DFT results

compound & space group & theory & mean atomic volume [Å³ per atom] & experimental value \\
\hline
CdCl2 & R-3m & r²SCAN & 26.1 & volume = 24.94 Å³/atom (diffraction) \\
fergusonite LaNbO4 & C2/c & LDA & 13.2 & volume = 13.95 Å³/atom (diffraction) \\